At the Boltzmann equation in r2SCAN+rVV10 level, cubic AlP (temperature: 300) shows an average κ$_{lat}$ (r2SCAN+vdW, 300 K) of 105.7 W/mK, a minimum principal component of κ$_{ph}$(300 K) from the BTE at the r²SCAN level of 105.66 W/mK, a κ$_{L}$,max/κ$_{L}$,min at room temperature (r2SCAN, BTE) of 1.00, an average phonon linewidth-to-frequency ratio at room temperature from the Boltzmann transport equation with r2SCAN of 0.30 % and a coherence fraction κ$_{C}$/(κ$_{P}$ + κ$_{C}$) at room temperature from r2SCAN BTE calculations of 0.00 %. In the lab, AlP (F-43m) shows a thermal conductivity of 90 W/(m K) (zincblende, 298 K).
At the Boltzmann equation in r2SCAN+rVV10 level, WMoS$_{4}$ (space group P$\bar{6}$m2) (temperature: 300) shows an average κ$_{lat}$ (r2SCAN+vdW, 300 K) of 95.1 W/mK, a minimum principal component of κ$_{ph}$(300 K) from the BTE at the r²SCAN level of 1.75 W/mK, a κ$_{L}$,max/κ$_{L}$,min at room temperature (r2SCAN, BTE) of 81.05, an average phonon linewidth-to-frequency ratio at room temperature from the Boltzmann transport equation with r2SCAN of 0.17 % and a coherence fraction κ$_{C}$/(κ$_{P}$ + κ$_{C}$) at room temperature from r2SCAN BTE calculations of 0.04 %.
According to Boltzmann equation in r2SCAN+rVV10, MgAl$_{2}$Te$_{4}$ (space group I4/m) (temperature: 300) (remark: relaxed again to a volume 9% larger than its try's) has an average κ$_{lat}$ (r2SCAN+vdW, 300 K) of 3.6 W/mK, a minimum principal component of κ$_{ph}$(300 K) from the BTE at the r²SCAN level of 2.80 W/mK, a κ$_{L}$,max/κ$_{L}$,min at room temperature (r2SCAN, BTE) of 1.90, an average phonon linewidth-to-frequency ratio at room temperature from the Boltzmann transport equation with r2SCAN of 1.16 % and a coherence fraction κ$_{C}$/(κ$_{P}$ + κ$_{C}$) at room temperature from r2SCAN BTE calculations of 1.44 %.
According to Boltzmann equation in r2SCAN+rVV10, Be$_{2}$MnTe$_{3}$ (space group Imm2) (temperature: 300) (remark: without scattering by spins) has an average κ$_{lat}$ (r2SCAN+vdW, 300 K) of 15.4 W/mK, a minimum principal component of κ$_{ph}$(300 K) from the BTE at the r²SCAN level of 13.50 W/mK and a κ$_{L}$,max/κ$_{L}$,min at room temperature (r2SCAN, BTE) of 1.32.
At the Boltzmann equation in r2SCAN+rVV10 level, TaIrSn (space group F$\bar{4}$3m) (temperature: 300) shows an average κ$_{lat}$ (r2SCAN+vdW, 300 K) of 22.9 W/mK, a minimum principal component of κ$_{ph}$(300 K) from the BTE at the r²SCAN level of 22.89 W/mK, a κ$_{L}$,max/κ$_{L}$,min at room temperature (r2SCAN, BTE) of 1.00, an average phonon linewidth-to-frequency ratio at room temperature from the Boltzmann transport equation with r2SCAN of 0.30 % and a coherence fraction κ$_{C}$/(κ$_{P}$ + κ$_{C}$) at room temperature from r2SCAN BTE calculations of 0.00 %.
At the Boltzmann equation in r2SCAN+rVV10 level, zircon-type ScPO$_{4}$ (temperature: 300) shows an average κ$_{lat}$ (r2SCAN+vdW, 300 K) of 18.4 W/mK, a minimum principal component of κ$_{ph}$(300 K) from the BTE at the r²SCAN level of 15.61 W/mK, a κ$_{L}$,max/κ$_{L}$,min at room temperature (r2SCAN, BTE) of 1.53, an average phonon linewidth-to-frequency ratio at room temperature from the Boltzmann transport equation with r2SCAN of 1.10 % and a coherence fraction κ$_{C}$/(κ$_{P}$ + κ$_{C}$) at room temperature from r2SCAN BTE calculations of 3.50 %.
According to Boltzmann equation in r2SCAN+rVV10, LiW2O4I2Br3 (space group P-1) (temperature: 300) has an average κ$_{lat}$ (r2SCAN+vdW, 300 K) of 2.76 W/mK, an average phonon linewidth-to-frequency ratio at room temperature from the Boltzmann transport equation with r2SCAN of 7.20 % and a coherence fraction κ$_{C}$/(κ$_{P}$ + κ$_{C}$) at room temperature from r2SCAN BTE calculations of 14.00 %.
According to Boltzmann equation in r2SCAN+rVV10, LuScBr4Cl2 (space group C2/m) (temperature: 300) has an average κ$_{lat}$ (r2SCAN+vdW, 300 K) of 1.99 W/mK, a minimum principal component of κ$_{ph}$(300 K) from the BTE at the r²SCAN level of 0.50 W/mK, a κ$_{L}$,max/κ$_{L}$,min at room temperature (r2SCAN, BTE) of 7.98, an average phonon linewidth-to-frequency ratio at room temperature from the Boltzmann transport equation with r2SCAN of 3.27 % and a coherence fraction κ$_{C}$/(κ$_{P}$ + κ$_{C}$) at room temperature from r2SCAN BTE calculations of 6.27 %.
At the Boltzmann equation in r2SCAN+rVV10 level, CaAs$_{2}$O$_{6}$ (space group P$\bar{3}$1m) (temperature: 300) shows an average κ$_{lat}$ (r2SCAN+vdW, 300 K) of 18.4 W/mK, a minimum principal component of κ$_{ph}$(300 K) from the BTE at the r²SCAN level of 8.85 W/mK, a κ$_{L}$,max/κ$_{L}$,min at room temperature (r2SCAN, BTE) of 2.62, an average phonon linewidth-to-frequency ratio at room temperature from the Boltzmann transport equation with r2SCAN of 0.84 % and a coherence fraction κ$_{C}$/(κ$_{P}$ + κ$_{C}$) at room temperature from r2SCAN BTE calculations of 1.73 %.
At the Boltzmann equation in r2SCAN+rVV10 level, CsInTe$_{2}$ (space group I4/mcm) (temperature: 300) shows an average κ$_{lat}$ (r2SCAN+vdW, 300 K) of 1.29 W/mK, a minimum principal component of κ$_{ph}$(300 K) from the BTE at the r²SCAN level of 0.90 W/mK, a κ$_{L}$,max/κ$_{L}$,min at room temperature (r2SCAN, BTE) of 2.32, an average phonon linewidth-to-frequency ratio at room temperature from the Boltzmann transport equation with r2SCAN of 2.16 % and a coherence fraction κ$_{C}$/(κ$_{P}$ + κ$_{C}$) at room temperature from r2SCAN BTE calculations of 4.97 %.
At the Boltzmann equation in r2SCAN+rVV10 level, Cs$_{5}$SnBi$_{2}$P (space group P2$_{1}$/c) (temperature: 300) shows an average κ$_{lat}$ (r2SCAN+vdW, 300 K) of 0.25 W/mK, a minimum principal component of κ$_{ph}$(300 K) from the BTE at the r²SCAN level of 0.21 W/mK, a κ$_{L}$,max/κ$_{L}$,min at room temperature (r2SCAN, BTE) of 1.25, an average phonon linewidth-to-frequency ratio at room temperature from the Boltzmann transport equation with r2SCAN of 5.77 % and a coherence fraction κ$_{C}$/(κ$_{P}$ + κ$_{C}$) at room temperature from r2SCAN BTE calculations of 49.90 %.
At the Boltzmann equation in r2SCAN+rVV10 level, LiAl3Sb2Te2 (space group P-4m2) (temperature: 300) shows an average κ$_{lat}$ (r2SCAN+vdW, 300 K) of 13.8 W/mK, a minimum principal component of κ$_{ph}$(300 K) from the BTE at the r²SCAN level of 5.65 W/mK, a κ$_{L}$,max/κ$_{L}$,min at room temperature (r2SCAN, BTE) of 3.17, an average phonon linewidth-to-frequency ratio at room temperature from the Boltzmann transport equation with r2SCAN of 0.44 % and a coherence fraction κ$_{C}$/(κ$_{P}$ + κ$_{C}$) at room temperature from r2SCAN BTE calculations of 0.39 %.
According to Boltzmann equation in r2SCAN+rVV10, CdP2 (space group I4122) (temperature: 300) has an average κ$_{lat}$ (r2SCAN+vdW, 300 K) of 5.5 W/mK, a minimum principal component of κ$_{ph}$(300 K) from the BTE at the r²SCAN level of 4.55 W/mK, a κ$_{L}$,max/κ$_{L}$,min at room temperature (r2SCAN, BTE) of 1.65, an average phonon linewidth-to-frequency ratio at room temperature from the Boltzmann transport equation with r2SCAN of 1.50 % and a coherence fraction κ$_{C}$/(κ$_{P}$ + κ$_{C}$) at room temperature from r2SCAN BTE calculations of 1.00 %. Experiment gives CdP2 (P43212) a thermal conductivity of 15 W/(m K) (single crystal, 300 K).
At the Boltzmann equation in r2SCAN+rVV10 level, cubic AlN (space group F$\bar{4}$3m) (temperature: 300) shows an average κ$_{lat}$ (r2SCAN+vdW, 300 K) of 321.5 W/mK, a minimum principal component of κ$_{ph}$(300 K) from the BTE at the r²SCAN level of 321.45 W/mK, a κ$_{L}$,max/κ$_{L}$,min at room temperature (r2SCAN, BTE) of 1.00, an average phonon linewidth-to-frequency ratio at room temperature from the Boltzmann transport equation with r2SCAN of 0.20 % and a coherence fraction κ$_{C}$/(κ$_{P}$ + κ$_{C}$) at room temperature from r2SCAN BTE calculations of 1.00 %. In experiments on AlN (P63mc), the thermal conductivity is 180 W/(m K) (substrate ceramic).
According to Boltzmann equation in r2SCAN+rVV10, GaAlSb2 (space group I-42d) (temperature: 300) has an average κ$_{lat}$ (r2SCAN+vdW, 300 K) of 41.9 W/mK, a minimum principal component of κ$_{ph}$(300 K) from the BTE at the r²SCAN level of 40.12 W/mK, a κ$_{L}$,max/κ$_{L}$,min at room temperature (r2SCAN, BTE) of 1.07, an average phonon linewidth-to-frequency ratio at room temperature from the Boltzmann transport equation with r2SCAN of 0.43 % and a coherence fraction κ$_{C}$/(κ$_{P}$ + κ$_{C}$) at room temperature from r2SCAN BTE calculations of 0.36 %.
At the Boltzmann equation in r2SCAN+rVV10 level, sulvanite Cu3VS4 (space group P-43m) (temperature: 300) shows an average κ$_{lat}$ (r2SCAN+vdW, 300 K) of 10.8 W/mK, a minimum principal component of κ$_{ph}$(300 K) from the BTE at the r²SCAN level of 10.84 W/mK, a κ$_{L}$,max/κ$_{L}$,min at room temperature (r2SCAN, BTE) of 1.00, an average phonon linewidth-to-frequency ratio at room temperature from the Boltzmann transport equation with r2SCAN of 1.40 % and a coherence fraction κ$_{C}$/(κ$_{P}$ + κ$_{C}$) at room temperature from r2SCAN BTE calculations of 1.00 %.
According to Boltzmann equation in r2SCAN+rVV10, Hg$_{2}$GaTe$_{3}$I (space group P2$_{1}$) (temperature: 300) has an average κ$_{lat}$ (r2SCAN+vdW, 300 K) of 0.54 W/mK, a minimum principal component of κ$_{ph}$(300 K) from the BTE at the r²SCAN level of 0.47 W/mK, a κ$_{L}$,max/κ$_{L}$,min at room temperature (r2SCAN, BTE) of 1.42, an average phonon linewidth-to-frequency ratio at room temperature from the Boltzmann transport equation with r2SCAN of 3.75 % and a coherence fraction κ$_{C}$/(κ$_{P}$ + κ$_{C}$) at room temperature from r2SCAN BTE calculations of 10.92 %.
According to Boltzmann equation in r2SCAN+rVV10, GaAl$_{3}$Sb$_{4}$ (space group I$\bar{4}$2m) (temperature: 300) has an average κ$_{lat}$ (r2SCAN+vdW, 300 K) of 40.3 W/mK, a minimum principal component of κ$_{ph}$(300 K) from the BTE at the r²SCAN level of 39.33 W/mK, a κ$_{L}$,max/κ$_{L}$,min at room temperature (r2SCAN, BTE) of 1.04, an average phonon linewidth-to-frequency ratio at room temperature from the Boltzmann transport equation with r2SCAN of 0.35 % and a coherence fraction κ$_{C}$/(κ$_{P}$ + κ$_{C}$) at room temperature from r2SCAN BTE calculations of 0.24 %.
At the Boltzmann equation in r2SCAN+rVV10 level, MoNS (space group R$\bar{3}$m) (temperature: 300) shows an average κ$_{lat}$ (r2SCAN+vdW, 300 K) of 72.0 W/mK, an average phonon linewidth-to-frequency ratio at room temperature from the Boltzmann transport equation with r2SCAN of 0.28 % and a coherence fraction κ$_{C}$/(κ$_{P}$ + κ$_{C}$) at room temperature from r2SCAN BTE calculations of 0.07 %.
At the Boltzmann equation in r2SCAN+rVV10 level, BeTe (space group F-43m) (temperature: 300) shows an average κ$_{lat}$ (r2SCAN+vdW, 300 K) of 83.4 W/mK, a minimum principal component of κ$_{ph}$(300 K) from the BTE at the r²SCAN level of 83.42 W/mK, a κ$_{L}$,max/κ$_{L}$,min at room temperature (r2SCAN, BTE) of 1.00, an average phonon linewidth-to-frequency ratio at room temperature from the Boltzmann transport equation with r2SCAN of 0.20 % and a coherence fraction κ$_{C}$/(κ$_{P}$ + κ$_{C}$) at room temperature from r2SCAN BTE calculations of 0.26 %.
At the Boltzmann equation in r2SCAN+rVV10 level, ZnBe$_{3}$Te$_{4}$ (space group P$\bar{4}$3m) (temperature: 300) shows an average κ$_{lat}$ (r2SCAN+vdW, 300 K) of 26.0 W/mK, a minimum principal component of κ$_{ph}$(300 K) from the BTE at the r²SCAN level of 26.03 W/mK, a κ$_{L}$,max/κ$_{L}$,min at room temperature (r2SCAN, BTE) of 1.00, an average phonon linewidth-to-frequency ratio at room temperature from the Boltzmann transport equation with r2SCAN of 0.42 % and a coherence fraction κ$_{C}$/(κ$_{P}$ + κ$_{C}$) at room temperature from r2SCAN BTE calculations of 0.61 %.
According to Boltzmann equation in r2SCAN+rVV10, AgInTe$_{2}$ (space group I$\bar{4}$2d) (temperature: 300) has an average κ$_{lat}$ (r2SCAN+vdW, 300 K) of 1.59 W/mK, a minimum principal component of κ$_{ph}$(300 K) from the BTE at the r²SCAN level of 1.54 W/mK, a κ$_{L}$,max/κ$_{L}$,min at room temperature (r2SCAN, BTE) of 1.09, an average phonon linewidth-to-frequency ratio at room temperature from the Boltzmann transport equation with r2SCAN of 5.00 % and a coherence fraction κ$_{C}$/(κ$_{P}$ + κ$_{C}$) at room temperature from r2SCAN BTE calculations of 6.00 %. Experiment gives it a thermal conductivity of 1.57 W/(m K) (polycrystal, 295 K, less the electrons' part, laser flash).
According to Boltzmann equation in r2SCAN+rVV10, CuCdGe$_{3}$As$_{5}$ (space group P1) (temperature: 300) (remark: without scattering by electrons) has an average κ$_{lat}$ (r2SCAN+vdW, 300 K) of 7.9 W/mK, a minimum principal component of κ$_{ph}$(300 K) from the BTE at the r²SCAN level of 7.64 W/mK and a κ$_{L}$,max/κ$_{L}$,min at room temperature (r2SCAN, BTE) of 1.08.
At the Boltzmann equation in r2SCAN+rVV10 level, CdInGaSnP$_{4}$ (space group I$\bar{4}$) (temperature: 300) shows an average κ$_{lat}$ (r2SCAN+vdW, 300 K) of 25.1 W/mK, a minimum principal component of κ$_{ph}$(300 K) from the BTE at the r²SCAN level of 23.46 W/mK, a κ$_{L}$,max/κ$_{L}$,min at room temperature (r2SCAN, BTE) of 1.11, an average phonon linewidth-to-frequency ratio at room temperature from the Boltzmann transport equation with r2SCAN of 0.35 % and a coherence fraction κ$_{C}$/(κ$_{P}$ + κ$_{C}$) at room temperature from r2SCAN BTE calculations of 0.18 %.